Calculations on ordered Sr0.75Ca0.25Se2 (space group P2) (+2.4% strain along the [001] axis, no transverse cell relaxation) with TPSSh yield a computed E_g^dir of 1.369 eV.

With rVV10, we obtain for PH2F3 (space group Cmcm) (1.5 GPa) (remark: without LO-TO splitting) an ω_max(Γ) of 2601 1/cm.

Calculations on K2NiF4-type Ca2SiO4 (uniaxial [110] strain of +0.8%) with HSE06 hybrid DFT yield a computed energy gap of 6.18 eV.

Calculations on TiTaGe (space group P4/nmm) with PBEsol+DMFT yield a computed energy gap of 0.00 eV.

Calculations on TiNbVW (space group F-43m) (at 1.5 GPa) with r2SCAN meta-GGA yield a computed energy gap of 0.00 eV.

With DFT (PBEsol), we obtain for CdCu2GeSe2Te2 (space group Fmm2) a density of states within about 0.2 eV of the Fermi energy of 0.068 states/eV per atom, a Voigt–Reuss–Hill shear modulus of 22.20 GPa, a VRH-averaged elastic modulus E of 59.19 GPa, a Poisson's ratio (Voigt–Reuss–Hill average) of 0.333, a polycrystalline P-wave velocity of 3.852 km/s and a transverse acoustic velocity v_T in polycrystalline form of 1.928 km/s.

With r2SCAN-L, we obtain for Hf3B4 (space group Immm) an average volume per atom of 11.6 Å3/atom.

With MACE-MPA-0 (machine-learned potential), we obtain for MgPb4S5 (space group R-3m) (remark: without LO-TO splitting) an ω_max(Γ) of 277 1/cm.

With HSE06+D3(BJ), we obtain for HfSSe (space group P3m1) a computed energy gap of 1.06 eV.

With TPSS, we obtain for InHf2C MAX phase (16 GPa) a computed energy gap of 0.00 eV. Measurements on InHf2C (211 MAX phase, P63/mmc) at ambient pressure find a band gap of 0 eV (a metal, no gap).

With DFT (PBEsol), we obtain for CaWO4 (space group I41/a) (-0.75% biaxial strain in the (001) plane) an E(ε) − E(0) of 0.823 meV per atom and an average of the two in-plane principal stresses (tension taken as positive) of -1.397 GPa.

Calculations on CsK4CuO2Se (space group P4/mmm) (+0.75% uniaxial strain along [001]) with PBEsol+D3 yield a computed energy gap of 1.18 eV.

Calculations on Al6GaP6As (space group R3m) with DFT (PBEsol) yield a computed E_g^dir of 1.813 eV.

Calculations on A15 W (biaxially strained by -1.5% in the (001) plane) with PET-OMat-S (machine-learned potential) yield an average volume per atom of 16.0 Å3/atom. As measured, unstrained W (Pm-3n) has a volume of 16.42 Å³/atom (diffraction).

With HSE06 hybrid DFT, we obtain for NiPtSi (space group P3m1) (+3.6% strain along the [1-100] axis, no transverse cell relaxation) a computed energy gap of 0.00 eV. In the lab, unstrained NiPtSi (P-62m) shows a band gap of 0 eV (metallic, no gap).

With SOGGA, we obtain for CoCrO3 (space group R-3) an average volume per atom of 8.8 Å3/atom.

With M06-SX, we obtain for Li2KCsSe2 (space group P4mm) a computed energy gap of 3.23 eV.

Calculations on InAlPBi (space group P-4m2) with DFT-LDA yield an average volume per atom of 27.4 Å3/atom.

With v2-sregTM, we obtain for In4NAs3 (space group Amm2) (biaxially strained by -1.5% in the (001) plane) a density of states within about 0.2 eV of the Fermi energy of 0.140 states/eV per atom.

Calculations on ZnSnSe2 (space group Cm) with BEEF-vdW yield a ΔE_f of -0.49 eV atom⁻¹.

With MS0, we obtain for MoNb2Ti (space group F-43m) an average volume per atom of 16.8 Å3/atom.

With r2SCAN meta-GGA, we obtain for NiWTa (space group Ima2) a volumetric mass density of 15.95 g/cc, an average nearest-neighbor distance of 2.509 Å, a unit-cell edge length a of 4.756 Å, a lattice constant b of 6.091 Å, a lattice constant c of 6.088 Å and an average bond length from W to its 15 closest atoms of 2.932 Å.

Calculations on SrPb3O4 (space group Cmmm) with HSE06 hybrid DFT yield a ΔE_f of -1.28 eV atom⁻¹.

With DFT-LDA, we obtain for Mn3Ge (space group P63/mmc) a density of states within about 0.2 eV of the Fermi energy of 1.224 states/eV per atom, a spin polarization near the Fermi level of 42.79 % and a largest local spin magnetic moment μ_spin of 1.611 μB. Experimentally, it has an ordered moment of 2 μB (hexagonal, for Mn, neutron diffraction).